First-principles data

## WRh (#123)
PBE results
B$_{0}$: 295 GPa

## MgCd$_{3}$ (#221)
PET-MAD-S 1.6 (machine-learned potential) results
B$_{0}$: 50 GPa
measured: MgCd3 (P63/mmc): bulk modulus 40.1 GPa (Voigt average from measured stiffnesses)

## SrCaSn$_{2}$O$_{6}$ (#123)
PBEsol results
B$_{0}$: 159 GPa

## α-tin, 3 GPa
GFN1-xTB (tight binding) results
B$_{0}$: 71 GPa
measured: Sn (diamond cubic (alpha), Fd-3m) at ambient pressure: bulk modulus 43 GPa

## zirconium silicate (#65)
MACE-MPA-0 (machine-learned potential) results
B$_{0}$: 227 GPa
measured: ZrSiO4 (I41/amd): bulk modulus 229.3 GPa (single crystal, 295 K, Voigt-Reuss-Hill average of measured adiabatic elastic constants)

## CdPbSSe (R3m)
SevenNet-0 (machine-learned potential) results
B$_{0}$: 57 GPa

## argutite (germanium dioxide), 5 GPa
PBE results
B$_{0}$: 232 GPa
measured: GeO2 (P42/mnm) at ambient pressure: bulk modulus 247 GPa (powder, diamond-anvil X-ray diffraction)

## LaCuHf$_{2}$O$_{6}$ (#123)
CHGNet 0.3.0 (machine-learned potential) results
B$_{0}$: 175 GPa

## Sc$_{2}$GaN$_{3}$ (#164)
PBE results
B$_{0}$: 202 GPa

## sodium thioarsenate (#215)
SevenNet-l3i5 (machine-learned potential) results
B$_{0}$: 5 GPa

## HfW$_{3}$C$_{4}$ (#215)
PET-OMAD-S (machine-learned potential) results
B$_{0}$: 246 GPa

## Ge$_{3}$Sn (#115)
r2SCAN results
B$_{0}$: 60 GPa

## B$_{2}$NP (#160)
PET-MAD-S 1.6 (machine-learned potential) results
B$_{0}$: 224 GPa

## IrNi$_{3}$Si$_{4}$ (#9)
GFN1-xTB (tight binding) results
B$_{0}$: 108 GPa

## Ba$_{2}$MnFeO$_{6}$ (#123)
PBEsol results
B$_{0}$: 159 GPa

## NaAg$_{2}$ (#227), 2.5 GPa
MACE-MPA-0 (machine-learned potential) results
B$_{0}$: 52 GPa

## SnSiC$_{2}$ (#186)
PET-MAD-S 1.6 (machine-learned potential) results
B$_{0}$: 175 GPa

## Cs2BaPbCl6 (P4/mmm)
MACE-MPA-0+D3(BJ) (machine-learned potential) results
B$_{0}$: 21 GPa

## Ge$_{4}$WPbO$_{8}$ (#10)
PET-MAD-S 1.6 (machine-learned potential) results
B$_{0}$: 52 GPa

## InGaAlP$_{3}$ (#156)
PET-OMat-S (machine-learned potential) results
B$_{0}$: 71 GPa

## MgCd$_{2}$ZnTe$_{4}$ (#8)
PET-OMat-S (machine-learned potential) results
B$_{0}$: 36 GPa

## La$_{6}$AgIn (#187)
MACE-MPA-0 (machine-learned potential) results
B$_{0}$: 35 GPa

## NaAg$_{4}$Cl$_{5}$ (#12)
GFN1-xTB (tight binding) results
B$_{0}$: 38 GPa

## NbTa$_{2}$C$_{3}$ (#164)
MACE-MPA-0 (machine-learned potential) results
B$_{0}$: 367 GPa